Calculations on CuLiO [No. 67] with DFT (r2SCAN) yield a DOS effective mass of electrons mde of 0.944 m₀, a m*e along the lightest axis of 0.395 m₀, a heaviest principal electron mass of 1.046 m₀, a vertical energy gap from the conduction band edge to the next band up of 0.76 eV, a hole density-of-states effective mass of 1.01 m₀ and a hole effective mass in the lightest direction of 0.455 m₀.
With DFT (r2SCAN), we obtain for Ga₂LiSbO₆ [No. 31] a DOS effective mass of electrons mde of 0.33 m₀, a m*e along the lightest axis of 0.30 m₀, a heaviest principal electron mass of 0.40 m₀, a vertical energy gap from the conduction band edge to the next band up of 2.64 eV, a hole density-of-states effective mass of 3.56 m₀ and a hole effective mass in the lightest direction of 1.14 m₀.
Calculations on TaHf₂N₄ [No. 139] with DFT (r2SCAN) yield a formation enthalpy of -1.56 eV/atom.
With DFT (r2SCAN), we obtain for MgCu2Al [P63/mmc] a fraction of incident solar radiation absorbed by a flat surface of 30 %, a localized surface plasmon resonance quality factor −ε1/ε2 at 250 nm of 1.04, a power reflection coefficient at 250 nm of 60 %, a light transmittance τv of a layer of thickness 10 nm under daylight illumination of 18 %, a reflectivity difference ΔR between polarisations at λ = 250 nm of 6 points and a middle principal plasma frequency normalised by the highest of 1.
With DD-r2SCANH with spin-orbit coupling, we obtain for In₂AsSeBr [No. 31] a DD-r2SCANH minimum direct gap minus fundamental gap of 0.00 eV.
With hybrid DFT (HSE06), we obtain for BiMgK [No. 129] a formation enthalpy of -0.18 eV/atom.
With r2SCAN+rVV10, we obtain for KAu(SH)2 [C2] a formation enthalpy of -0.50 eV/atom.
Calculations on Zn₅Ni₃ [No. 123] with DFT (r2SCAN) yield a ρ(300 K) of 7.0 μΩ-cm.
With r2SCAN with independent particles and r2SCAN's gap, at 589 nm, we obtain for CaCdSe₄C₄N₄ [No. 2] (gap: own, wavelength: 589, thickness: 500) an index of refraction at λ = 589 nm (if hν is below the direct bandgap) of 2.10 and an optical birefringence at λ = 589 nm (provided ħω is below the direct bandgap) of 0.684.
With r2SCAN+U+V (U and V by linear response), we obtain for FeTl₂IF₄ [No. 123] (element: Fe) a highest r2SCAN+U+V on-site magnetic moment of 4.04 μB.
With r2SCAN, of the electrons alone, at long wavelengths, we obtain for Na3BO3 [P21/c] a refractive index (RI) of 1.529 and a birefringence Δn of 0.041.
Calculations on SnGeS3 [Cc] with DD-r2SCANH with spin-orbit coupling yield a calculated energy gap of 3.48 eV. Experimentally, SnGeS3 (P21/c) has a band gap of 2.23 eV.
Calculations on SnLi₁₂Sb₃ [No. 221] with DFT (r2SCAN) yield a V/N of 17.6 Å³ per atom.
Calculations on RbSnSb [P63mc] with DFT (r2SCAN) yield a formation enthalpy of -0.43 eV/atom.
Calculations on SnTi₃H [No. 123] with DFT (r2SCAN) yield a formation enthalpy of -0.44 eV/atom.
Calculations on RuV₂ [No. 139] with DFT (r2SCAN) yield a ρ(300 K) of 11.3 μΩ-cm.
Calculations on rock-salt ThSe with r2SCAN+rVV10 yield a total magnetic moment per atom of 0.00 μB per atom.
Calculations on Zr3Nb2Si3B [P63/mcm] with a learned potential, on a structure that the potential relaxed and DFT didn't yield a mean atomic volume of the structure optimised with a machine-learned potential and not with DFT of 16.04 Å³ per atom, a formation energy from a machine-learning potential on its own relaxed structure without DFT relaxation of -0.865 eV/atom and a ML-potential decomposition energy (negative if stable, structure relaxed by the potential and not by DFT) of 45 meV per atom.
Calculations on ScOF [No. 59] with r2SCAN+rVV10 yield a ρ of 3.86 g/cm3, an energy above the lowest-energy combination of other phases of 63 meV per atom and a cohesive energy per atom of 6.72 eV/atom.
With r2SCAN+rVV10, we obtain for CuLaPbS₃ [No. 63] a ρ of 6.02 g/cm3 and a cohesive energy per atom of 4.76 eV/atom. Experiment gives CuLaPbS3 (orthorhombic) a density of 6.341 g/cm³ (single crystal, calculated from X-ray cell).
With hybrid DFT (HSE06), we obtain for LaPSe [P21/m] a calculated minimum direct band gap of 1.16 eV.
Calculations on NaC3 [P-3m1] with DFT (r2SCAN) yield a total magnetic moment per atom of 0.00 μB per atom.
With DFT (r2SCAN), we obtain for NiK₂P₂ [No. 63] (remark: without LO-TO splitting) a maximum zone-center phonon frequency (no LO-TO splitting) of 503 cm⁻¹.
With hybrid DFT (HSE06), we obtain for HgCs₃Br₅ [No. 140] a calculated minimum direct band gap of 3.55 eV and a calculated band gap including spin-orbit coupling of 3.41 eV.
Calculations on LiTlSe2 [I-4m2] with G0W0 with spin-orbit coupling yield a calculated energy gap of 1.18 eV.
With isotropic Eliashberg theory in PBEsol, we obtain for L11 PtAg [R-3m] a superconducting critical temperature Tc from the isotropic Eliashberg equations of 0.0 K.
Calculations on AlLaSi₂ [No. 164] with DFT (r2SCAN) yield a ρ(300 K) of 28.6 μΩ-cm.
With DFT (r2SCAN), we obtain for SrNaP [No. 189] a ρ of 3.09 g/cm3, an energy above the lowest-energy combination of other phases of -81 meV per atom and a cohesive energy per atom of 3.07 eV/atom.
With DFT (r2SCAN), we obtain for Ti₁₂Hg₇Sr₅O₃₆ [No. 44] a formation enthalpy of -2.66 eV/atom.
With DFT (r2SCAN), we obtain for SrRhPb3 [I4mm] a V/N of 28.5 Å³ per atom.
With DFT (r2SCAN), we obtain for CdLiNaO₂ [No. 156] a splitting between the top two valence bands at the VBM of 0.00 eV, a minimum splitting between the top two valence bands near the VBM of 0.00 eV, an energy separation between the CBM and the opposite-spin conduction band edge of 0.00 eV and a depth of the highest opposite-spin valence state below the valence band maximum of 0.00 eV.
With DFT (r2SCAN), we obtain for LiLu2O2N [P-3m1] a V/N of 12.1 Å³ per atom.